Calculated properties

DFT-r2SCAN gives Sc$_4$S$_3$O$_4$ in Amm2 (remark: doubtful) a mean electron effective mass of 0.33 m_e. LMBJ predicts that Na$_2$KH$_3$ in Immm has a mean electron effective mass of 0.93 m_e. DFT-r2SCAN predicts that kesterite SnCu$_2$MgSe$_4$ (strained +4.5% in shear between [110] and [001]) has a lowest optical phonon at the zone centre (negative if imaginary) of 58.83 cm⁻¹. DFT-r2SCAN gives VTlK$_2$Se$_4$ in I$\bar{4}$2m a formation energy of -1.05 eV/atom. DFT-r2SCAN gives MgLiCsTe$_2$ in I$\bar{4}$m2 a volume of 34.1 Å³/atom. r2SCAN+rVV10 gives Ge$_3$In$_2$S$_6$ in R3m (fixed Ge$_3$Bi$_2$S$_6$ cell) a mean distance to the nearest neighbour of 2.546 Å and a mean distance from the In site to its 6 nearest neighbours of 2.677 Å. r2SCAN+rVV10 predicts that Ge$_3$S$_2$Te in P$\bar{3}$m1 has a calculated band gap of 0.21 eV. DFT-r2SCAN predicts that Hf$_2$B in R$\bar{3}$m has a density of 12.57 g/cm³, a mean distance to the nearest neighbour of 2.468 Å, a lattice constant a of 3.166 Å, a lattice constant c of 33.57 Å and a mean distance from the Hf site to its first shell of neighbours of 2.939 Å. PET-OMat-S (machine-learned potential) predicts that Ta$_2$ZrC in Cmmm (+1% biaxial strain parallel to (001)) has a volume of 16.7 Å³/atom. As measured, unstrained Al2O3 (R-3c) has a volume of 8.53 Å³/atom (diffraction). rigid-ion Morse (force field) predicts that Al$_2$O$_3$ in Cmc2$_1$ (+1% biaxial strain parallel to (001)) has a volume of 12.1 Å³/atom. DFT-r2SCAN predicts that ZnMg$_3$O$_4$ in Pm (remark: without LO-TO splitting) has a highest zone-center phonon frequency of 567 cm-1. DFT-PBEsol predicts that CoMn$_5$ in P$\bar{6}$2m has a formation energy of -0.06 eV/atom. PET-OMat-S (machine-learned potential) predicts that Sn$_4$AuPt in P4/mmm (remark: without LO-TO splitting) has a highest zone-center phonon frequency of 137 cm-1. DFT-PBEsol predicts that CaBa$_3$Se$_4$ in P4/mmm (-4.5% [110] uniaxial strain) (remark: without LO-TO splitting) has a highest zone-center phonon frequency of 183 cm-1. DFT-r2SCAN gives Ni$_2$NbTa$_3$ in Fmm2 a density of states within about 0.4 eV of the Fermi level of 0.876 states/eV per atom, a highest zone-centre vibration of the computed cell of 340.3 cm⁻¹ and an energy of mixing from Ta2Ni and Nb2Ni in the I4/mcm structure of 1.310 meV/atom. PET-MAD-S 1.6+D3(BJ) (machine-learned potential) predicts that InBN$_2$ in P$\bar{4}$m2 has a shear modulus (Hill average) of 101.4 GPa, a Young's modulus (Hill average) of 264.6 GPa, an elastic constant C11 of 397.0 GPa, an elastic constant C12 of 72.22 GPa, an elastic constant C13 of 168.4 GPa and an elastic constant C33 of 455.1 GPa. DFT-PBEsol predicts that CaBaS$_2$ in R$\bar{3}$m has an elastic constant C33 of 89.40 GPa, an elastic constant C44 of 40.27 GPa, a Poisson's ratio (Hill average) of 0.254, a longitudinal speed of sound in a polycrystal of 5.013 km/s, a transverse speed of sound in a polycrystal of 2.878 km/s and an elastic Debye temperature of 317.8 K. MACE-MPA-0 (machine-learned potential) gives HfFeIrGa in F-43m a formation energy of -0.55 eV/atom. DFT-PBEsol predicts that Ca3N2 in P63/mmc has a volume of 18.6 Å³/atom. In the lab, Al2SrO4 (α, P21) shows a formation enthalpy of -2338.9 kJ/mol (298 K). DFT-HSE06 gives Al$_2$SrO$_4$ in P2$_1$/m a formation energy of -3.10 eV/atom. DFT-HSE06 predicts that beta-LiAl in Fd-3m (+2.25% biaxial strain in the (110) plane) (remark: doubtful: the k-mesh, or the interpolation on it, may be too coarse) has a density of states within about 0.2 eV of the Fermi level of 0.129 states/eV per atom. r2SCAN+rVV10 predicts that ScAs$_3$Se$_4$Te$_2$ in Cm (remark: doubtful: it includes the strain energy of another functional's geometry) has a formation energy of -0.47 eV/atom. DFT (LDA) predicts that Au$_3$N in Pm$\bar{3}$m has a shear modulus (Hill average) of 26.40 GPa, a Young's modulus (Hill average) of 74.27 GPa, an elastic constant C11 of 234.1 GPa, an elastic constant C12 of 81.36 GPa and an elastic constant C44 of 10.47 GPa. SevenNet-l3i5 (machine-learned potential) gives CdZnSe2 in P-4m2 a volume of 26.7 Å³/atom.